Calculated properties

With r²SCAN, we obtain for LaCu<sub>2</sub>AsP in I4mm, No. 107 (lattice fixed to that of LaRu<sub>2</sub>AsP) an average DOS within approximately ±0.2 eV of the Fermi level of 0.342 states/eV per atom, a direction-averaged ω<sub>p</sub> of 4.137 eV, an ω<sub>p</sub> (basal plane) of 3.333 eV, an intraband plasma frequency ω<sub>p</sub> (E ∥ c) of 5.396 eV, a directionally averaged resistivity–mean free path product of 19.32 10⁻¹⁶ Ω m² and a basal-plane resistivity scaling figure of merit (ρ<sub>0λ</sub>) of 27.44 10⁻¹⁶ Ω m².
With r²SCAN, we obtain for Ga<sub>2</sub>AlN<sub>2</sub>As in P3m1, No. 156 an average DOS within approximately ±0.2 eV of the Fermi level of 0.086 states/eV per atom, a direction-averaged ω<sub>p</sub> of 2.537 eV, an ω<sub>p</sub> (basal plane) of 2.834 eV, a directionally averaged resistivity–mean free path product of 50.01 10⁻¹⁶ Ω m² and a basal-plane resistivity scaling figure of merit (ρ<sub>0λ</sub>) of 41.50 10⁻¹⁶ Ω m².
With HSE12, we obtain for Sc<sub>3</sub>Ir<sub>2</sub>Ag in Cmmm, No. 65 (lattice fixed to that of Sc<sub>3</sub>Ir<sub>2</sub>Cu) an average DOS within approximately ±0.2 eV of the Fermi level of 0.375 states/eV per atom.
With HSE, we obtain for Zr<sub>2</sub>IrNi<sub>3</sub> in R-3m, No. 166 an average DOS within approximately ±0.2 eV of the Fermi level of 0.561 states/eV per atom, a G<sub>VRH</sub> of 84.63 GPa, a Hill-averaged Young's modulus of 222.5 GPa, a c<sub>11</sub> of 325.2 GPa, a c<sub>12</sub> of 147.1 GPa and a c<sub>13</sub> of 147.1 GPa.
With HSEsol, we obtain for CoAl<sub>4</sub> in I4/m, No. 87 an average DOS within approximately ±0.2 eV of the Fermi level of 0.320 states/eV per atom.
With r²SCAN, we obtain for NbIrCo in P6<sub>3</sub>/mmc, No. 194 (external pressure of 8 GPa) an average DOS within approximately ±0.2 eV of the Fermi level of 0.714 states/eV per atom.
Calculations on TaVSi<sub>2</sub> in P2/m, No. 10 with WC yield an average DOS within approximately ±0.2 eV of the Fermi level of 0.627 states/eV per atom and an average electron speed at the Fermi level of 4.929 10⁵ m/s.
Experiment gives Co4N (Pm-3m) an ordered moment of 1.75 μB (film, for Co, 17 K, polarised neutron reflectivity at 0.5 T). With GGA-PBEsol, we obtain for antiperovskite tetracobalt nitride (-1% axial strain in the [111] direction) an average DOS within approximately ±0.2 eV of the Fermi level of 1.321 states/eV per atom, a spin polarization near the Fermi level of -78.66 %, a largest local magnetic moment (spin contribution) of 1.925 μ_B, a strain energy of 0.740 meV atom⁻¹ and a tension-positive uniaxial stress of -2.461 GPa.
With GGA-PBEsol, we obtain for NbRh<sub>2</sub>Al<sub>3</sub> in P4/mmm, No. 123 (biaxially strained by +2% in the (001) plane, cell otherwise fixed) an average DOS within approximately ±0.2 eV of the Fermi level of 0.408 states/eV per atom, a strain energy of 14.62 meV atom⁻¹ and a mean in-plane normal stress in the tension-positive convention of 7.791 GPa.
With HSE, we obtain for TiTaCr4 in F-43m (+2% biaxial strain in the (110) plane) an average DOS within approximately ±0.2 eV of the Fermi level of 0.411 states/eV per atom, a strain energy of 11.17 meV atom⁻¹ and a mean in-plane normal stress in the tension-positive convention of 6.786 GPa.
With GGA-PBEsol, we obtain for Y2ScAl6 in P6/mmm an average DOS within approximately ±0.2 eV of the Fermi level of 0.363 states/eV per atom, a G<sub>VRH</sub> of 63.53 GPa, a Hill-averaged Young's modulus of 151.4 GPa, a c<sub>11</sub> of 179.9 GPa, a c<sub>12</sub> of 44.45 GPa and a c<sub>13</sub> of 50.38 GPa.
With r2SCAN+D3(BJ), we obtain for Bi2Te3-type indium(III) telluride (+1.5% axial strain in the [11-20] direction) an average DOS within approximately ±0.2 eV of the Fermi level of 0.228 states/eV per atom, a strain energy of 1.280 meV atom⁻¹ and a tension-positive uniaxial stress of 0.869 GPa.
With WC, we obtain for SrCo2GeP in I4mm an average DOS within approximately ±0.2 eV of the Fermi level of 0.555 states/eV per atom.
With rev-vdW-DF2, we obtain for CaCu<sub>2</sub>As<sub>2</sub> in P-3m1, No. 164 (lattice fixed to that of CaMn<sub>2</sub>As<sub>2</sub>) an average DOS within approximately ±0.2 eV of the Fermi level of 0.833 states/eV per atom.
With DFT-LDA, we obtain for TiRuPtAl in F-43m, No. 216 an average DOS within approximately ±0.2 eV of the Fermi level of 0.938 states/eV per atom and an average electron speed at the Fermi level of 2.539 10⁵ m/s.
Calculations on ZrPtGa in P63/mmc with r²SCAN yield an average DOS within approximately ±0.2 eV of the Fermi level of 0.568 states/eV per atom.
Calculations on MoCu2Al in P2/m (on the lattice of TiCu2Al) with DFT-LDA yield an average DOS within approximately ±0.2 eV of the Fermi level of 0.536 states/eV per atom.
Calculations on ScTaP in P4/nmm, No. 129 with GGA-PBEsol yield an average DOS within approximately ±0.2 eV of the Fermi level of 0.525 states/eV per atom, a c<sub>11</sub> of 190.7 GPa, a c<sub>12</sub> of 193.5 GPa, a c<sub>13</sub> of 72.54 GPa, a c<sub>33</sub> of 302.2 GPa and a c<sub>44</sub> of 83.79 GPa.
Calculations on HfAg2 in P6/mmm with GGA-PBEsol yield an average DOS within approximately ±0.2 eV of the Fermi level of 0.592 states/eV per atom, an average electron speed at the Fermi level of 5.332 10⁵ m/s, a G<sub>VRH</sub> of 49.20 GPa, a Hill-averaged Young's modulus of 131.3 GPa, a c<sub>11</sub> of 226.6 GPa and a c<sub>12</sub> of 114.3 GPa.
With optPBE-vdW, we obtain for RhPt<sub>5</sub> in C2/m, No. 12 an average DOS within approximately ±0.2 eV of the Fermi level of 1.984 states/eV per atom.
Calculations on FeGa<sub>2</sub>Si in P6<sub>3</sub>/mmc, No. 194 (-2.4% equibiaxial strain in (0001)) with WC yield an average DOS within approximately ±0.2 eV of the Fermi level of 0.422 states/eV per atom, a strain energy of 18.09 meV atom⁻¹ and a mean in-plane normal stress in the tension-positive convention of -9.332 GPa.
Calculations on Ti<sub>5</sub>Mo<sub>3</sub> in P4/mmm, No. 123 with HSE yield an average DOS within approximately ±0.2 eV of the Fermi level of 1.054 states/eV per atom.
With r2SCAN+SOC, we obtain for TaPt2 in I4/mmm an average DOS within approximately ±0.2 eV of the Fermi level of 0.395 states/eV per atom and an average electron speed at the Fermi level of 5.144 10⁵ m/s.
Calculations on SnSTe in C2/m, No. 12 (+0.8% equibiaxial strain in (100)) with r2SCAN+rVV10 yield an average DOS within approximately ±0.2 eV of the Fermi level of 0.155 states/eV per atom, a strain energy of 1.134 meV atom⁻¹ and a mean in-plane normal stress in the tension-positive convention of 0.812 GPa.
With DFT-LDA, we obtain for SrCuPdGa2 in I-4m2 an average DOS within approximately ±0.2 eV of the Fermi level of 0.475 states/eV per atom.
Calculations on TiWSSe<sub>3</sub> in P3m1, No. 156 with GFN1-xTB (tight binding) (remark: doubtful: it relaxed to a cell whose proportions differ from the given one's by over 8%) yield an average DOS within approximately ±0.2 eV of the Fermi level of 0.762 states/eV per atom, a G<sub>VRH</sub> of 16.84 GPa, a Hill-averaged Young's modulus of 45.73 GPa, a c<sub>11</sub> of 142.2 GPa, a c<sub>12</sub> of 34.23 GPa and a c<sub>13</sub> of 16.38 GPa.
Calculations on Sc<sub>2</sub>NbZn in P4/mmm, No. 123 (lattice fixed to that of Sc<sub>2</sub>ZrZn) with BLYP yield an average DOS within approximately ±0.2 eV of the Fermi level of 1.060 states/eV per atom and an average electron speed at the Fermi level of 2.791 10⁵ m/s.
With r²SCAN, we obtain for VAu in P4/nmm, No. 129 (external pressure of 8 GPa) an average DOS within approximately ±0.2 eV of the Fermi level of 0.583 states/eV per atom, an average electron speed at the Fermi level of 3.755 10⁵ m/s, a spin polarization near the Fermi level of 25.83 % and a largest local magnetic moment (spin contribution) of 0.804 μ_B.
With GGA-PBEsol, we obtain for Ag<sub>2</sub>CuAl<sub>3</sub> in Pm, No. 6 an average DOS within approximately ±0.2 eV of the Fermi level of 0.328 states/eV per atom, a direction-averaged ω<sub>p</sub> of 6.341 eV and a directionally averaged resistivity–mean free path product of 11.33 10⁻¹⁶ Ω m².
With HSE, we obtain for V3Au2 in I4/mmm an average DOS within approximately ±0.2 eV of the Fermi level of 0.522 states/eV per atom.
With r²SCAN, we obtain for CrB-type scandium monosilicide (external pressure of 2.5 GPa) an average DOS within approximately ±0.2 eV of the Fermi level of 0.475 states/eV per atom and an average electron speed at the Fermi level of 4.678 10⁵ m/s.
Calculations on SrPtGa<sub>3</sub> in I4mm, No. 107 (external pressure of 5 GPa) with r2SCAN+rVV10 yield an average DOS within approximately ±0.2 eV of the Fermi level of 0.359 states/eV per atom.